1. trigonal MoSiGe (P3212), under biaxial strain of -1.5% in the (11-20) plane: HSE06 theoretical minimum direct energy gap 0.904 eV
2. rhombohedral Rh3Tl4 (R-3m): PET-OMat-S (machine-learned potential) lowest ω_opt(Γ) (< 0 if imaginary) 53.02 cm^-1
3. Pb5STe2Se2 (Imm2), +0.5% uniaxial strain along [010]: PET-OMAD-S (machine-learned potential) strain-induced change in total energy 0.268 meV/atom, stress along the uniaxial loading direction (positive for tension) 0.569 GPa
4. tetragonal MgPt4PdSb (P4/mmm): PBEsol V/N 17 Å³/atom
5. SnSi7C2 (Cm): HSE06 (remark: doubtful) theoretical minimum direct energy gap 0.798 eV
6. huanzalaite (MgWO4), under uniaxial strain of -0.5% in the [010] direction: TM V/N 11 Å³/atom; vs observed: unstrained MgWO4 (P2/c): volume 11.00 Å³/atom (diffraction)
7. orthorhombic BaCaTi2O6 (Pmm2): r2SCAN V/N 12 Å³/atom
8. NiSnCl6 (R-3): PBEsol+SOC magnetization M 0.2 μ_B/atom
9. orthorhombic BAl6P2As5 (Imm2), (001) biaxial strain, ε_∥ = +1%, ε_⊥ = 0: GFN1-xTB (tight binding) strain-induced change in total energy 2.034 meV/atom, average in-plane normal stress (+ tensile, − compressive) 1.581 GPa
10. MgAu2SiS2Se2 (C2): r2SCAN Voigt–Reuss–Hill shear modulus 11.77 GPa, Young's modulus (Voigt–Reuss–Hill average) 30.67 GPa, Poisson's ratio ν_H in the Hill approximation 0.303, longitudinal acoustic velocity (polycrystalline average) 2.663 km s⁻¹, polycrystalline shear wave velocity 1.415 km s⁻¹
11. tetragonal CaWS4 (I41/a): r2SCAN density 3.987 g/cc, average nearest-neighbor distance 2.326 Å, a-axis length 6.231 Å, unit-cell parameter c 15.11 Å, S-site bond distance averaged over the first neighbor shell 2.199 Å
12. tetragonal TiPtNi2Ge2 (P4mm): HISS near-Fermi-level density of states (DOS, window half-width ≈ 0.2 eV) 0.610 states/eV per atom
13. Zn2GeO4 (R-3): PBEsol (remark: without LO-TO splitting) highest phonon wavenumber at q = 0 (without LO–TO splitting) 770 cm^-1; vs observed: highest zone-centre phonon 802 cm⁻¹ (micro-Raman)
14. cubic V6NiPd (Pm-3): OFR2 V/N 13 Å³/atom
15. MnFe8Ni3 (Pmmm): PBEsol+SOC near-Fermi-level density of states (DOS, window half-width ≈ 0.4 eV) 1.107 states/eV per atom, maximum site-projected spin moment 2.906 μ_B, maximum absolute site-resolved orbital moment m_orb 0.061 μ_B
16. Hf5P4 (I4/m): PET-OMAD-S (machine-learned potential) B_0 114 GPa
17. cubic ReW3O12 (Im-3m): PET-OMat-S (machine-learned potential) lowest ω_opt(Γ) (< 0 if imaginary) 41.68 cm^-1
18. tetragonal TiTa2Mo5 (I4/mmm), under uniaxial strain of +0.8% in the [110] direction: PBEsol V/N 16 Å³/atom
19. tetragonal HfZrPd12In2 (I4/mmm): rMS-RPBEl near-Fermi-level density of states (DOS, window half-width ≈ 0.4 eV) 0.466 states/eV per atom
20. KYSiSe2S2 (P21): LDA (remark: doubtful: it includes the strain energy of another functional's geometry) formation energy from the elements -1.4 eV/atom
21. trigonal CaAt2 (P-3m1): PBEsol (remark: doubtful: it includes the strain energy of another functional's geometry) formation energy from the elements -1.6 eV/atom
22. rhombohedral Ta3Ru3Ga2 (R3m): PET-MAD-S 1.6 (machine-learned potential) B_0 204 GPa
23. trigonal Ti2SnSe6 (P-31m): r2SCAN+D3(BJ) elastic stiffness constant C33 33.51 GPa, elastic stiffness constant C44 11.49 GPa, Poisson's ratio ν_H in the Hill approximation 0.270
24. Zr3VN (C2/m): r2SCAN formation energy from the elements -0.7 eV/atom